Computed values

- tetragonal HfZrGe2O8 (#82): MS2 computed Eg (direct) 4.316 eV
- monoclinic ZrPtS4 (#10), +1.5% biaxial strain in the (100) plane, other dimensions held: HSE06@PBE computed Eg (direct) 1.848 eV
- zinc-blende CdSe (F-43m), at 8 GPa: PBE computed Eg (direct) 0.760 eV; vs observed: CdSe (zincblende, F-43m) at ambient pressure: band gap = 1.67 eV
- monoclinic ordered CaI0.25Br1.75 (#8): PBE0 computed Eg (direct) 5.934 eV
- trigonal ordered Cd0.5Zn0.5S (#156), at 6 GPa: HSE06@PBE computed Eg (direct) 2.633 eV
- rhombohedral moly disulfide, +1% biaxial strain in the (0001) plane: r2SCAN computed Eg (direct) 1.775 eV
- orthorhombic YAl3N4 (#65): r2SCAN+rVV10 computed Eg (direct) 2.219 eV
- orthorhombic PbGePBr (#31), +1% biaxial strain in the (010) plane: LDA computed Eg (direct) 0.917 eV
- SrTiO3 (Pm-3m), on the lattice of SrHfO3: GW (G0W0 from PBE) computed Eg (direct) 3.265 eV; vs observed: unstrained SrTiO3 (perovskite, Pm-3m): smallest direct gap = 3.75 eV (ellipsometry)
- trigonal ordered AlP0.5As0.5 (#156): GW (G0W0 from LDA) computed Eg (direct) 2.437 eV
- tetragonal PbCuOF (#129): PBE computed Eg (direct) 0.585 eV
- hexagonal BN (boron nitride) (#187), +0.75% shear strain between [1-100] and [0001]: vdW-DF-cx computed Eg (direct) 4.200 eV; vs observed: BN (hexagonal (layered), P63/mmc): smallest direct gap = 6.42 eV (film, 300 K, photocurrent excitation spectroscopy)